DFT results

Formula & Space group & Case & Theory & Result & experiment \\
\hline
Hf2ZrTiN4 & C2/m & - & MACE-MPA-0 (machine-learned potential) & mean atomic volume 11.4 Å³ per atom & - \\
Ga2AlPAs2 & P3m1 & at 3 GPa & PET-OMat-S (machine-learned potential) & mean atomic volume 21.8 Å³ per atom & - \\
AgCuBi2O2S2 & P-4m2 & - & PBEsol+D3(BJ) & harmonic average of the effective mass of holes over crystal directions 0.521 mₑ & - \\
C2H6O6 & P2_1/c & - & r²SCAN+D3(BJ) & mean atomic volume 8.0 Å³ per atom & volume 8.75 Å³/atom (100 K, diffraction) \\